Calculated properties

* monoclinic yttrium tantalum niobium oxide Y<sub>2</sub>TaNbO<sub>8</sub> (space group C2, #5), +1.5% [001] uniaxial strain: HSE computed min. direct gap 5.495 eV
* monoclinic yttrium indium gallium nitride YInGaN<sub>3</sub> (space group C2/m, #12), pressure: 3 GPa: GGA-PBE computed min. direct gap 1.020 eV
* orthorhombic barium lead hafnium oxide BaPbHf<sub>2</sub>O<sub>6</sub> (space group Pmm2, #25): PBE0@PBE computed min. direct gap 5.756 eV
* CoNbO2S2 (space group Pm), at 8 GPa: GGA-PBE computed min. direct gap 0.561 eV
* rock salt PbSe (space group Fm-3m, #225), pressure: 4 GPa: GGA-PBEsol (remark: doubtful: the gap is so narrow that the bands may be crossed or inverted) computed min. direct gap 0.081 eV [observed: PbSe (rocksalt, Fm-3m) at ambient pressure: smallest direct gap = 0.29 eV (300 K, direct)]
* rhombohedral indium aluminum gallium selenide InAl<sub>2</sub>GaSe<sub>6</sub> (space group R3, #146): HSE06@PBE computed min. direct gap 1.292 eV
* Ga3PAs2 (space group P3m1): WC computed min. direct gap 0.661 eV
* yttrium selenide Y<sub>2</sub>Se<sub>3</sub>, two-dimensional structure: HSE06@PBE computed min. direct gap 3.506 eV
* orthorhombic Bi<sub>2</sub>Se<sub>2</sub>ICl (space group Pmn2<sub>1</sub>, #31), at the lattice parameters of Bi<sub>2</sub>S<sub>2</sub>ICl: HSE06@PBE computed min. direct gap 2.350 eV
* orthorhombic GeSi<sub>2</sub>O<sub>6</sub> (space group C222, #21), -1% [001] uniaxial strain: PBE0 computed min. direct gap 7.494 eV
* lead tin oxide PbSnO<sub>2</sub>, two-dimensional structure: HSE computed min. direct gap 3.416 eV
* rhombohedral NaLiTaNbO<sub>6</sub> (space group R3, #146), (10-10) plane strained biaxially by +2%, remaining dimensions unchanged: PBE0@PBE computed min. direct gap 5.702 eV
* orthorhombic CaCl2 (space group Pnnm), +2% biaxial strain in the (100) plane: GW (G₀W₀@PBEsol) computed min. direct gap 8.210 eV [observed: unstrained CaCl2 (Pnnm): band gap = 10.5 eV (single crystal, XPS and quantum yield)]
* weberite-type Y<sub>3</sub>TaO<sub>7</sub> (space group C222<sub>1</sub>, #20): optB88-vdW computed min. direct gap 3.853 eV
* cubic AlGe<sub>2</sub>TaO<sub>6</sub> (space group Fm-3m, #225): HSE06@PBE computed min. direct gap 3.186 eV
* monoclinic ordered WS<sub>0.25</sub>Se<sub>1.75</sub> (space group Pm, #6), (001) plane strained biaxially by +1%: HSE06@PBE computed min. direct gap 1.606 eV
* orthorhombic strontium scandium copper sulfide SrScCuS<sub>3</sub> (space group Cmcm, #63), at the lattice parameters of SrLuCuS<sub>3</sub>: HSEsol computed min. direct gap 2.131 eV
* monoclinic Mg<sub>3</sub>Hg<sub>3</sub>Se<sub>5</sub>S (space group Cm, #8), (001) plane strained biaxially by +1.5%, remaining dimensions unchanged: HSE06@PBE computed min. direct gap 1.038 eV
* 4H-SiC (space group P63mc), -3% uniaxial strain along [0001], other dimensions held: GW (G₀W₀@PBE) computed min. direct gap 4.355 eV [observed: unstrained SiC (cubic, F-43m): smallest direct gap = 6.0 eV (300 K)]
* wurtzite MgTe (space group P63mc), -0.75% biaxial strain in the (0001) plane: HSE06@PBE computed min. direct gap 3.150 eV [observed: unstrained MgTe (β, wurtzite, P63mc): band gap = 3.49 eV (direct)]
* α-quartz SiO<sub>2</sub> (space group P3<sub>2</sub>21, #154): GW (G₀W₀@PBE) computed min. direct gap 9.253 eV [observed: SiO2 (P42/mnm): optical gap = 8.75 eV (single crystal, 290 K, optical absorption threshold)]
* Sn3N4 (space group I-43d): B3LYP computed min. direct gap 1.464 eV [observed: Sn3N4 (γ, spinel, Fd-3m): band gap = 1.6 eV (direct, approximate)]
* SnO (space group Pmn21), -1% uniaxial strain along [001]: PBE+D3(BJ) computed min. direct gap 1.869 eV [observed: unstrained SnO (P4/nmm): smallest direct gap = 2.27 eV]
* cubic CsPbCl<sub>3</sub> (space group Pm-3m, #221), (001) plane strained biaxially by +1.6%: GW (G₀W₀@PBE) computed min. direct gap 3.598 eV